DFT results

Formula & Space group & System & Functional & Remark & Volume [Å³/atom] & lab value \\
\hline
AgCaSeCl & R$\bar{3}$m & - & HSE06+D3 & - & 24.7 & - \\
Al$_{4}$Ag & R$\bar{3}$m & -2% uniaxial strain along [11-20] & PET-OMAD-S (machine-learned potential) & - & 16.1 & - \\
Be2F3I & Cm & - & rVV10 & - & 18.9 & - \\
CoS & F-43m & - & WC & - & 14.7 & CoS (P63/mmc): volume = 12.66 Å³/atom (diffraction) \\
TlFrIBr & P2/m & - & DFT-PBEsol & - & 45.7 & - \\
Cu$_{3}$Pt & Pm$\bar{3}$m & - & r²SCAN+rVV10 & - & 12.4 & - \\
BiSbAlS$_{4}$Br & Cm & - & MACE-MPA-0+D3(BJ) (machine-learned potential) & - & 23.3 & - \\
Al2TaNbO8 & Immm & - & HISS+SOC & - & 10.1 & - \\
Co$_{3}$MoSi$_{4}$ & R3 & - & DFT-PBEsol & - & 11.7 & - \\
Bi$_{4}$Te$_{4}$SeS & P2/m & - & vdW-DF2 & - & 37.0 & - \\
Ni$_{3}$Ir$_{5}$Co & P31m & - & DFT-PBEsol & - & 12.6 & - \\
Ni2GeSb & P-6m2 & - & BLYP & - & 17.1 & - \\
MgLiKTe$_{2}$ & I$\bar{4}$m2 & - & N12-SX & - & 30.5 & - \\
AuYLaGe & Amm2 & - & DFT-r2SCAN & - & 26.0 & - \\
ZnNb$_{2}$ & I4/mcm & - & BEEF-vdW & - & 17.0 & - \\
Nb5Ru & P4/mmm & - & AM05 & - & 16.9 & - \\
TiMo4AlC2 & P-6m2 & - & DFT-PBEsol & - & 13.3 & - \\
VNi2Al2Ga & I4/mmm & - & DFT-r2SCAN & - & 12.5 & - \\
Ga$_{2}$STe$_{2}$ & Imm2 & - & PET-OMAD-S (machine-learned potential) & - & 27.7 & - \\
GaAlAu$_{2}$Mg$_{2}$ & P$\bar{4}$m2 & - & DFT-PBEsol & - & 19.7 & - \\
BiMg$_{2}$Ca$_{4}$AsSb$_{2}$ & Pm & - & DFT-PBEsol & - & 28.0 & - \\
Mo$_{3}$NbSe$_{8}$ & P$\bar{6}$m2 & - & GFN1-xTB (tight binding) & doubtful: it relaxed to a cell whose proportions differ from the given one's by over 8% & 19.4 & - \\
SnHg$_{2}$GeAs$_{4}$ & I$\bar{4}$ & - & r²SCAN+rVV10 & - & 26.5 & - \\
ZnAg$_{2}$GeSe$_{4}$ & I$\bar{4}$2m & - & DFT-PBEsol & - & 24.2 & - \\